r²SCAN+U gives Fe$_6$OF$_{11}$ (Amm2) a magnetic polarization J of 0.054 T. r²SCAN predicts that Sc$_3$CoRu$_2$Ga$_3$ (P-62m) has a Sc 3d PDOS at E$_F$ (states/eV/Sc atom) of 0.60, a Co 3d PDOS at E$_F$ (states/eV/Co atom) of 0.60, a Ru 4d PDOS at E$_F$ (states/eV/Ru atom) of 0.58, a Ga 4s PDOS at E$_F$ (states/eV/Ga atom) of 0.042 and a Ga 4p PDOS at E$_F$ (states/eV/Ga atom) of 0.49. r²SCAN+rVV10 predicts that Y3Se2 (P-3m1) has a λ$_{dip}$ (reflectance) of 410 nm and a dip reflectance of 16 %. r²SCAN+rVV10 shifted to the HSE06 gap predicts that Rb$_2$LiPuBr$_6$ (P2$_1$/c) has a photon energy hν at the 1 per micron onset of direct absorption of 3.73 eV, a calculated excess of the optical onset over the energy gap of 0.28 eV, a photon energy hν at the 10 per micron onset of direct absorption of 5.92 eV, a coefficient of direct absorption for 589 nm light of 0.00 per μm and an ideal solar conversion efficiency of a 0.5 micron thick PV cell without phonon-assisted absorption of 0.3 %. r²SCAN predicts that Mg2Pd3Au4 (C2/m) has a 4d-projected electron count per Pd site in the occupied bands of 9.5, an occupied Pd 4d band center relative to the Fermi level of -2.46 eV, a 5d-projected electron count per Au site in the occupied bands of 9.8 and an occupied Au 5d band center relative to the Fermi level of -4.59 eV. r²SCAN gives MgZn(TeO3)2 (C2/c) a size of the Zn NMR quadrupolar coupling C$_Q$ of 17.6 MHz, a highest Zn NQR frequency of 5.17 MHz, an EFG V$_{zz}$ (Te) of -44.5 ×10²¹ V/m² and a η of the EFG at Te of 0.08. r²SCAN gives La$_4$AgGa (P4/mcc) an Ag–Ag nearest-neighbor distance of 2.78 Å, a Ga–Ga nearest-neighbor distance of 2.78 Å and a distance between the nearest lanthanum and gallium atoms of 3.28 Å. r²SCAN gives FeCo4Zn2 (Cmmm) a magnetic polarization J of 1.36 T and a spin polarisation at the Fermi level of -52 %. r²SCAN predicts that Mg$_2$RhAu$_6$ (C2/m) (remark: metallic, and in good metals electrons carry most of the heat) has a Pugh's ductility index (B/G) of 3.70, a longitudinal speed of sound of 3.54 km/s, a transverse sound velocity of 1.58 km/s, a v$_m$ of 1.78 km/s, a Debye temperature θ$_D$ of 207 K and a minimum lattice contribution to the thermal conductivity of 0.57 W m-1 K-1. r²SCAN+U gives SrCoNpO$_5$ (C2/c) a width of the fully spin-polarized energy window below the VBM of 0.34 eV and a conduction band edge splitting ΔE$_c$ between spin channels of 0.44 eV. r²SCAN gives La$_2$Mg$_{12}$Pt$_7$ (P-6) a 5d-projected electron count per La site in the occupied bands of 2.3, an occupied La 5d band center relative to the Fermi level of -2.62 eV, a 4f-projected electron count per La site in the occupied bands of 0.2, an occupied La 4f band center relative to the Fermi level of -2.20 eV, a 5d-projected electron count per Pt site in the occupied bands of 9.4 and an occupied Pt 5d band center relative to the Fermi level of -3.36 eV. r²SCAN+U gives Co$_3$OF$_5$ (P-1) a stiffness coefficient c$_{44}$ of 41.8 GPa, a stiffness coefficient c$_{55}$ of 60.9 GPa, a stiffness coefficient c$_{66}$ of 77.0 GPa, a stiffness coefficient c$_{14}$ of 6.3 GPa, a stiffness coefficient c$_{15}$ of -3.8 GPa and a stiffness coefficient c$_{16}$ of -2.3 GPa. r²SCAN gives Th$_2$Zn$_{17}$ (R-3m) a ratio of absorption cross-section to particle volume for a small sphere suspended in water at wavelengths of 400 to 700 nm of 10 μm²/μm³ and a ratio of absorption cross-section to particle volume for a small sphere suspended in water at wavelengths of 700 to 1350 nm of 3.0 μm²/μm³. r²SCAN gives Sc$_2$FeZn (P4/mmm) a magnetic polarization J of 0.20 T and a spin polarisation at the Fermi level of -25 %. r²SCAN gives CeAg2Sc2S6 (C2/m, no. 12) an out-of-plane (⊥ ab) electron effective mass m* of 23 m_e. r²SCAN+rVV10 gives LaBiTe (Pnma) a barycentre of the filled part of the Bi 6p band referenced to the valence band edge E$_v$ of -2.33 eV, a 5s-projected electron count per Te site in the occupied bands of 1.7, a barycentre of the filled part of the Te 5s band referenced to the valence band edge E$_v$ of -10.98 eV, a 5p-projected electron count per Te site in the occupied bands of 4.5 and a barycentre of the filled part of the Te 5p band referenced to the valence band edge E$_v$ of -2.59 eV. r²SCAN predicts that AuSb$_2$Se (C2/m) has an unscreened Drude plasma frequency ħω_p of 8.41 eV, a minimum principal-axis bare plasma energy ħω_p,min of 8.33 eV, a first (lowest) plasmon energy of 16.18 eV, a Q$_{LSP}$ (−ε′/ε″) at 633 nm of 2.2, an α$_s$ (opaque sample) of 15 % and a luminous transmittance of a 10 nm thick film of 21 %. r²SCAN+rVV10 predicts that Tc2Br3F3 (P2/c) has a mean Tc Bader volume of 13.4 Å3, a mean Br Bader volume of 34.2 Å3 and a mean F Bader volume of 13.4 Å3. r²SCAN+rVV10 predicts that AuNb$_2$Te$_4$ (C2/m) has a ratio of absorption cross-section to particle volume for a small sphere suspended in water at wavelengths of 400 to 700 nm of 11 μm²/μm³ and a ratio of absorption cross-section to particle volume for a small sphere suspended in water at wavelengths of 700 to 1350 nm of 5.6 μm²/μm³. r²SCAN gives Zn$_3$Al$_2$ (P2$_1$/m) a Zn–Zn nearest-neighbor distance of 2.73 Å and a distance between the nearest zinc and aluminum atoms of 2.74 Å. r²SCAN predicts that C$_{34}$H$_{38}$N$_4$O$_2$ (P-1) has an E$_g$ (r2SCAN, no SOC) of 1.26 eV. r²SCAN gives Dy$_4$GaSbS$_9$ (Aea2) a cell volume per atom of 22 Å^3/atom. Experimentally, it has a volume of 21.73 Å³/atom (293 K, diffraction). r²SCAN gives Bi2ZnZrO6 (R3) an EFG V$_{zz}$ (Zn) of 4.43 ×10²¹ V/m², a η of the EFG at Zn of 0.00, a size of the Zn NMR quadrupolar coupling C$_Q$ of 13.1 MHz, a highest Zn NQR frequency of 3.92 MHz, an EFG V$_{zz}$ (Zr) of 6.98 ×10²¹ V/m² and a η of the EFG at Zr of 0.00. r²SCAN + SOC gives CsTaOCl$_4$ (C2) an energy separation of the spin-split valence bands of 5 meV, a spin splitting of the conduction band of 9 meV and a conduction-band spin-splitting constant α of 0.10 eV Å. r²SCAN gives Sr3Pd4Al7 (C2/m) a resistivity–mean free path product along the worst axis of 30.4 ×10⁻¹⁶ Ω m². r²SCAN gives Au$_4$Sn$_3$Bi (Cmmm) a ratio of absorption cross-section to particle volume for a small sphere suspended in water at wavelengths of 400 to 700 nm of 6.5 μm²/μm³ and a ratio of absorption cross-section to particle volume for a small sphere suspended in water at wavelengths of 700 to 1350 nm of 1.7 μm²/μm³. r²SCAN gives Y$_7$Pd$_2$Se$_2$ (Imm2) a bare plasma frequency ω$_{pl}$ of 1.87 eV, an RMS Fermi velocity of 2.38 ×10⁵ m/s, an interconnect figure of merit ρλ of 36.0 ×10⁻¹⁶ Ω m², a lowest plasma frequency ω$_p$ of 1.02 eV, an ω$_p$,max of 2.77 eV and a ρλ along the most favorable axis of 17.8 ×10⁻¹⁶ Ω m². r²SCAN+rVV10 gives Sc2S3-type Yb$_2$Se$_3$ an imaginary part of the interband dielectric function at 3 eV of 2.6 and an imaginary part of the interband dielectric function at 5 eV of 4.1. r²SCAN gives ScMgPd6 (P4/mmm) an enthalpy of formation of -0.7 eV/atom. r²SCAN+rVV10 gives CH$_3$ON$_5$ (Cc) an electron effective mass along b of 2.6 m_e, an electron effective mass at 11° from the c axis of 5.6 m_e and an electron effective mass m* along a direction tilted 11° from the reciprocal axis a* of 15 m_e. r²SCAN gives Ni$_5$Pd$_2$Pt$_5$ (C2/m) an enthalpy of formation of -0.1 eV/atom. r²SCAN gives SrPt$_3$Ag$_2$ (P6/mmm) a color coordinate L* of 83, an a* (CIELAB colour) of 0.00, a b* of 5 and a C*$_{ab}$ of 5.